Simulation summary

Compound	Space group	Theory	Remark	Result	measured
FeMoTa₄	P4/mmm	r2SCAN	-	states at Fermi level with spin-orbit coupling 0.58 per eV per atom	-
Cs4CuSb2Cl12	C2/m	HSE06	-	theoretical band gap 1.4 eV	band gap = 1.0 eV (monoclinic layered vacancy-ordered perovskite, UV-Vis spectroscopy)
UMnMgO₆	P4₂nm	r2SCAN+U shifted to the HSE06 gap	-	onset of direct absorption at 1 per μm 3.11 eV; theoretical onset above band gap 0.40 eV; onset of direct absorption at 10 per μm 3.35 eV; direct absorption at 589 nm 0.00 per μm; efficiency of an ideal solar cell 0.5 μm thick by direct absorption 3.1 %	-
Rb3GaSe3	C2/m	r2SCAN+rVV10	-	electrons per atom (filled shells, Rb 4p) 6.0; band centre from the valence band top (filled shells, Rb 4p) -10.48 eV; electrons per atom (filled shells, Ga 4s) 1.0; band centre from the valence band top (filled shells, Ga 4s) -6.39 eV; electrons per atom (filled shells, Ga 4p) 1.8; electrons per atom (filled shells, Se 4p) 5.0	-
Tl2HfI4Cl2	C2/m	r2SCAN+rVV10 shifted to the HSE06 gap	-	refractive index at long wavelengths 2.28; electronic permittivity 5.19; refractive index at 589 nm 2.42; birefringence at long wavelengths 0.075; birefringence at 589 nm 0.107; Abbe number 11	-
ordered Y₂AgGa₀.₅Al₀.₅	R3̄m	r2SCAN	metallic, and in good metals electrons carry most of the heat	bulk over shear modulus 2.09; longitudinal sound speed 4.47 km/s; transverse sound speed 2.42 km/s; mean sound speed 2.70 km/s; Debye temperature 279 K; minimum lattice thermal conductivity 0.63 W/(m K)	-
Al₄CuRh₅	P4/mmm	r2SCAN	metallic, and in good metals electrons carry most of the heat	electronic thermal conductivity by Wiedemann Franz at 300 K 88 W/(m K); bulk over shear modulus 1.92; longitudinal sound speed 6.44 km/s; transverse sound speed 3.57 km/s; mean sound speed 3.97 km/s; Debye temperature 502 K; minimum lattice thermal conductivity 1.4 W/(m K)	-
In2HfI6	R-3	r2SCAN+rVV10	-	electrons per atom (filled shells, In 5s) 1.9; band centre from the valence band top (filled shells, In 5s) -2.70 eV; electrons per atom (filled shells, In 5p) 1.0; electrons per atom (filled shells, Hf 5d) 2.7; electrons per atom (filled shells, I 5p) 5.2; band centre from the valence band top (filled shells, I 5p) -2.17 eV	-
C₁₁H₁₄ClNO₂	P2₁	HSE06	-	theoretical least direct gap 5.23 eV; theoretical band gap with spin-orbit coupling 5.10 eV	-
fcc ErH₃	-	r2SCAN	-	elastic constant (C11) 108 GPa; elastic constant (C12) 107 GPa; elastic constant (C44) 109 GPa	-
Li₅NAt₂	Immm	r2SCAN	-	volume 22 Å³ per atom	-
Pt₂CuSe₄	P2/m	r2SCAN	-	energy of formation -0.4 eV per atom	-
Cs2Zr(BO3)2	R-3m	r2SCAN+rVV10	-	distance to the next valence band 0.40 eV	-
TlCsGeOSe₂	C2/m	r2SCAN+rVV10	-	electrons per atom (filled shells, Ge 4s) 1.0; band centre from the valence band top (filled shells, Ge 4s) -8.73 eV; electrons per atom (filled shells, Ge 4p) 1.3; band centre from the valence band top (filled shells, Ge 4p) -4.07 eV; electrons per atom (filled shells, O 2p) 5.0; band centre from the valence band top (filled shells, O 2p) -3.81 eV	-
SnTlCsSe₃	C2/m	r2SCAN+rVV10	-	theoretical band gap 1.8 eV	-
Sr₃OTe₂	C2/c	r2SCAN+rVV10	-	hole mass (along b) 1.3 m_e; hole mass (at 3° from the normal to the bc plane) 1.4 m_e; hole mass (at 3° from c) 2.1 m_e	-
GaRh₄Y₄	C2/m	r2SCAN	-	unscreened plasma energy of free electrons 2.94 eV; least unscreened plasma energy over polarisations 2.11 eV; lowest plasmon 12.46 eV; plasmonic quality −ε1/ε2 at 633 nm 0.01; sunlight absorbed by an opaque piece 43 %; daylight through a 10 nm film 26 %	-
Co₆HfGe₆	P6/mmm	r2SCAN	-	energy of formation -0.2 eV per atom	-
AgGeF5	C2/c	r2SCAN	-	elastic constant (C44) 14.2 GPa; elastic constant (C55) 28.5 GPa; elastic constant (C66) 3.4 GPa; elastic constant (C15) 9.2 GPa; elastic constant (C25) -2.7 GPa; elastic constant (C35) 14.0 GPa	-
Sn₂NpTlCl₈	P1̄	r2SCAN+rVV10	-	electron density of states mass 8.1 m_e; effective density of conduction states at 300 K 5.8e+20 per cm³; distance to the next conduction band of its spin 0.01 eV; distance to the conduction bottom of the other spin 0.26 eV; hole mass 35 m_e; hole density of states mass 10 m_e	-
C₁₀H₁₁BrO₃	Cc	r2SCAN+rVV10	-	elastic constant (C11) 22.7 GPa; elastic constant (C12) 8.1 GPa; elastic constant (C13) 12.2 GPa; elastic constant (C22) 19.3 GPa; elastic constant (C23) 9.1 GPa; elastic constant (C33) 20.0 GPa	-
AlHf₅	Cmmm	r2SCAN	-	nearest neighbours (Hf–Al) 3.07 Å; nearest neighbours (Hf–Hf) 3.07 Å	-
Te₄O₉	R3̄	r2SCAN+rVV10	-	electron mass (in the ab plane) 0.90 m_e; electron mass (along c) 2.1 m_e	-
CaNi2Ga9	P6/mmm	r2SCAN	-	shear modulus 20.5 GPa; Young's modulus 56.6 GPa; Poisson ratio 0.38; density 6.35 g/cm³; hydrostatic bulk modulus 77.5 GPa; universal anisotropy index 1.4	-